Computed values

When Sc2SnO (R-3m, no. 166) is calculated with LDA, the D(E) averaged from about 0.2 eV below to about 0.2 eV above E_F is 0.490 states/eV per atom and the average electron speed at the Fermi level is 4.862 10⁵ m/s.
We ran HSE06 on NbZr2TiN2 (Amm2) (on the lattice of HfZr2TiN2) and found that its D(E) averaged from about 0.2 eV below to about 0.2 eV above E_F is 0.350 states/eV per atom.
We ran r2SCAN+D3(BJ) on Nb3Au2 (I4/mmm, no. 139) (ε_[100] = +3%, uniaxial) and found that its D(E) averaged from about 0.2 eV below to about 0.2 eV above E_F is 0.637 states/eV per atom, its strain energy is 6.317 meV per atom and its σ (uniaxial, tension positive) is 3.817 GPa.
We ran LDA on Gd3RhZn2 (P4/mmm, no. 123) and found that its D(E) averaged from about 0.2 eV below to about 0.2 eV above E_F is 0.676 states/eV per atom, its spin polarisation of the electronic states near the Fermi level is -2.11 % and its largest single-site spin moment (m_max) is 7.434 Bohr magnetons.
When Zn2GaAl (C2/m, no. 12) (under 8 GPa pressure) is calculated with mBEEF, the D(E) averaged from about 0.2 eV below to about 0.2 eV above E_F is 0.280 states/eV per atom and the average electron speed at the Fermi level is 14.22 10⁵ m/s.
When BaTiP2 (R-3m, no. 166) (in the BaZrP2 lattice) is calculated with r²SCAN, the D(E) averaged from about 0.2 eV below to about 0.2 eV above E_F is 0.209 states/eV per atom and the average electron speed at the Fermi level is 4.276 10⁵ m/s.
We ran LDA on NbAuAl (I4mm, no. 107) and found that its D(E) averaged from about 0.2 eV below to about 0.2 eV above E_F is 0.568 states/eV per atom, its average electron speed at the Fermi level is 3.794 10⁵ m/s and its relative energy vs. the P63/mmc polymorph is -11.23 meV per atom.
When MgZrPdZn (F-43m, no. 216) is calculated with HSE06, the D(E) averaged from about 0.2 eV below to about 0.2 eV above E_F is 0.389 states/eV per atom and the average electron speed at the Fermi level is 4.971 10⁵ m/s.
When β-MgAgSb ((100) biaxial strain, ε = +2.25%) is calculated with PBEsol, the D(E) averaged from about 0.2 eV below to about 0.2 eV above E_F is 0.153 states/eV per atom, the strain energy is 6.592 meV per atom and the mean biaxial stress (tension positive) is 2.212 GPa.
When Ti2VSi3 (Amm2, no. 38) ((100) biaxial strain, ε = +1.6%) is calculated with TASK, the D(E) averaged from about 0.2 eV below to about 0.2 eV above E_F is 0.546 states/eV per atom.
We ran LDA (VWN) on PdNiSn4 (P4/mmm) and found that its D(E) averaged from about 0.2 eV below to about 0.2 eV above E_F is 0.455 states/eV per atom.
When Zr4AgGa (I422, no. 97) (ε_[100] = -1.6%, uniaxial) is calculated with HISS, the D(E) averaged from about 0.2 eV below to about 0.2 eV above E_F is 0.814 states/eV per atom.
We ran HSE06 on SrCaPt3Zn (R3m, no. 160) (ε_[1-100] = -1.5%, uniaxial) and found that its D(E) averaged from about 0.2 eV below to about 0.2 eV above E_F is 0.242 states/eV per atom, its strain energy is 2.267 meV per atom and its σ (uniaxial, tension positive) is -2.563 GPa.
When PdSi (Pm-3m) is calculated with LAK, the D(E) averaged from about 0.2 eV below to about 0.2 eV above E_F is 0.339 states/eV per atom and the average electron speed at the Fermi level is 9.244 10⁵ m/s.
We ran HSE06 on Cr4N (Cmmm) and found that its D(E) averaged from about 0.2 eV below to about 0.2 eV above E_F is 0.766 states/eV per atom.
When SrPdAg4 (P-6m2, no. 187) ((10-10) biaxial strain, ε = -1%) is calculated with HSE06, the D(E) averaged from about 0.2 eV below to about 0.2 eV above E_F is 0.271 states/eV per atom, the strain energy is 1.751 meV per atom and the mean biaxial stress (tension positive) is -1.355 GPa.
We ran AM05 on ScZr4In (Cmmm, no. 65) and found that its D(E) averaged from about 0.2 eV below to about 0.2 eV above E_F is 1.190 states/eV per atom.
We ran r2SCAN+SOC on Hf2ZnN (P63/mmc, no. 194) (under 6 GPa pressure) and found that its D(E) averaged from about 0.2 eV below to about 0.2 eV above E_F is 0.376 states/eV per atom.
We ran PBEsol on ScCuIn (P63/mmc, no. 194) and found that its D(E) averaged from about 0.2 eV below to about 0.2 eV above E_F is 0.743 states/eV per atom, its shear modulus (VRH average) is 45.58 GPa, its isotropic Young's modulus in the Voigt–Reuss–Hill (VRH) scheme is 117.0 GPa, its ν_VRH is 0.283, its longitudinal wave velocity of the polycrystalline aggregate is 4.705 km/s and its speed of sound (shear waves, polycrystal) is 2.587 km/s.
When gamma′-Ni3Al (Pm-3m, no. 221) is calculated with PBEsol, the D(E) averaged from about 0.2 eV below to about 0.2 eV above E_F is 0.893 states/eV per atom, the average electron speed at the Fermi level is 2.383 10⁵ m/s, the spin polarisation of the electronic states near the Fermi level is -38.61 % and the largest single-site spin moment (m_max) is 0.256 Bohr magnetons. In experiments on it, the ordered moment is 0.075 μB (cubic Cu3Au type (L1_2), for Ni, magnetisation).
We ran LDA on ZrWS4 (Cm, no. 8) and found that its D(E) averaged from about 0.2 eV below to about 0.2 eV above E_F is 0.531 states/eV per atom.
When Nb4Mo3Ir (Pmmm, no. 47) is calculated with HSE06, the D(E) averaged from about 0.2 eV below to about 0.2 eV above E_F is 0.484 states/eV per atom, the shear modulus (VRH average) is 94.12 GPa, the isotropic Young's modulus in the Voigt–Reuss–Hill (VRH) scheme is 250.6 GPa, the ν_VRH is 0.332, the longitudinal wave velocity of the polycrystalline aggregate is 5.870 km/s and the speed of sound (shear waves, polycrystal) is 2.947 km/s.
We ran r²SCAN on Sr2Ir3Ag (R-3m) and found that its D(E) averaged from about 0.2 eV below to about 0.2 eV above E_F is 1.000 states/eV per atom, its ħω_p (directional average) is 3.432 eV, its intraband plasma frequency ω_p (E ∥ ab) is 4.038 eV, its Drude plasma energy ħω_p along the c axis is 1.654 eV, its bulk resistivity × MFP, directional mean is 14.16 10⁻¹⁶ Ω m² and its bulk resistivity × MFP, basal plane is 10.73 10⁻¹⁶ Ω m².
When Mn2Co3Tl (Cmmm, no. 65) is calculated with HISS (remark: doubtful: it relaxed to a cell whose proportions differ from the given one's by over 8%), the D(E) averaged from about 0.2 eV below to about 0.2 eV above E_F is 0.228 states/eV per atom, the spin polarisation of the electronic states near the Fermi level is 7.67 % and the largest single-site spin moment (m_max) is 4.327 Bohr magnetons.
We ran r2SCAN+SOC on Ta3ZrVN5 (P3m1, no. 156) and found that its D(E) averaged from about 0.2 eV below to about 0.2 eV above E_F is 0.226 states/eV per atom.
When Sc3Si (P63/mmc) is calculated with r²SCAN, the D(E) averaged from about 0.2 eV below to about 0.2 eV above E_F is 1.386 states/eV per atom.
When ScRh2NiB (P4/mmm, no. 123) is calculated with WC, the D(E) averaged from about 0.2 eV below to about 0.2 eV above E_F is 0.065 states/eV per atom.
When Ti2NbAl5 (Pmmm, no. 47) is calculated with r²SCAN, the D(E) averaged from about 0.2 eV below to about 0.2 eV above E_F is 0.394 states/eV per atom, the shear modulus (VRH average) is 88.42 GPa, the isotropic Young's modulus in the Voigt–Reuss–Hill (VRH) scheme is 215.1 GPa, the ν_VRH is 0.216, the longitudinal wave velocity of the polycrystalline aggregate is 7.613 km/s and the speed of sound (shear waves, polycrystal) is 4.580 km/s.
When LaAg2Al2 (I4/mmm, no. 139) (ε_[110] = +1%, uniaxial) is calculated with r2SCAN+D3(BJ)+SOC, the D(E) averaged from about 0.2 eV below to about 0.2 eV above E_F is 0.541 states/eV per atom, the strain energy is 0.436 meV per atom and the σ (uniaxial, tension positive) is 0.704 GPa.
We ran HSE06 on ScZnGaAl (Pmmm, no. 47) and found that its D(E) averaged from about 0.2 eV below to about 0.2 eV above E_F is 0.231 states/eV per atom and its average electron speed at the Fermi level is 9.578 10⁵ m/s.
We ran HISS on Sr2CuO3 (Immm, no. 71) and found that its D(E) averaged from about 0.2 eV below to about 0.2 eV above E_F is 0.083 states/eV per atom.
We ran LDA on Mg3Ti2Ru (P4/mmm, no. 123) and found that its D(E) averaged from about 0.2 eV below to about 0.2 eV above E_F is 0.994 states/eV per atom.